With r²SCAN, we obtain for ThHfZr2C4 (R3m, No. 160) a V/N of 14.3 Å³/atom.
With r²SCAN+rVV10, we obtain for Ba2Ni2Ga (R-3m, No. 166) a V/N of 28.0 Å³/atom.
Calculations on Mg2HgTe3 (Imm2, No. 44) with r²SCAN+rVV10 yield a V/N of 33.8 Å³/atom.
With r²SCAN+rVV10, we obtain for spinel Er2MgSe4 a V/N of 27.1 Å³/atom.
Calculations on TlAg16Al8B7S32 (I-4, No. 82) with B3LYP yield a V/N of 20.1 Å³/atom.
Calculations on Mg2Pb (Fm-3m) with r²SCAN yield a V/N of 26.4 Å³/atom. As measured, it has a volume of 26.38 Å³/atom (293 K, diffraction).
Calculations on NaNdPt4 (F-43m) with r²SCAN+rVV10 yield a V/N of 18.3 Å³/atom.
Calculations on calcium peroxide (CaO2) (I4/mmm, No. 139) with r²SCAN yield a V/N of 12.0 Å³/atom.
Calculations on Sc3SbSe2 (C2/c, No. 15) with r²SCAN yield a V/N of 22.1 Å³/atom.
With r²SCAN+rVV10, we obtain for Ag8In7WTe8Se8 (C2, No. 5) a V/N of 30.1 Å³/atom.
With r²SCAN, we obtain for YRu2O6 (P-31m) a V/N of 12.4 Å³/atom.
With r²SCAN, we obtain for FeCo3Ge (Cmcm, No. 63) a V/N of 11.4 Å³/atom.
Calculations on La3Ni2Si2N3 (I4/mmm, No. 139) with GGA-PBEsol yield a V/N of 15.6 Å³/atom.
Calculations on holmium orthoferrite (HoFeO3) (Pnma, No. 62) with r²SCAN+rVV10 yield a V/N of 11.0 Å³/atom. Measurements on it find a volume of 11.22 Å³/atom (diffraction).
Calculations on MnTi15S32 (R-3m, No. 166) with r²SCANh yield a V/N of 19.6 Å³/atom.
Calculations on Ag8InGa7O16 (C2/m, No. 12) with r²SCANh yield a V/N of 12.2 Å³/atom.
Calculations on SnNb2(CP3O12)(PO4)3 (R3, No. 146) with r²SCANh yield a V/N of 13.2 Å³/atom.
With r²SCAN, we obtain for PrFeCo4 (P-6m2, No. 187) a V/N of 14.7 Å³/atom.
With r²SCAN+rVV10, we obtain for Th3MgBi5 (P6_3/mcm, No. 193) a V/N of 29.3 Å³/atom.
Calculations on ErZr2Sn (Cmcm, No. 63) with r²SCAN yield a V/N of 25.3 Å³/atom.
With r²SCAN+rVV10, we obtain for CaZrTeO6 (P312, No. 149) a V/N of 13.5 Å³/atom.
Calculations on GaGeO3 (P-31m, No. 162) with r²SCAN yield a V/N of 12.5 Å³/atom.
With r²SCAN+U, we obtain for Ca2Mn3O8 (C2/m, No. 12) a V/N of 11.5 Å³/atom. Experiment gives Ca2Mn3O8 (C2/m) a volume of 11.53 Å³/atom (diffraction).
Calculations on Cu2ZnSnS4 (Pmn21) with r²SCAN yield a V/N of 19.8 Å³/atom. In the lab, Cu2ZnSnS4 (I-4) shows a volume of 20.02 Å³/atom (293 K, diffraction).